Simulation summary

EAM (force field) run on TaCo3 (space group R-3m, rhombohedral), at 10 GPa finished: volume = 11.8 Å³/atom; vs observed: TaCo3 (R-3m) at ambient pressure: volume 12.21 Å³/atom (diffraction)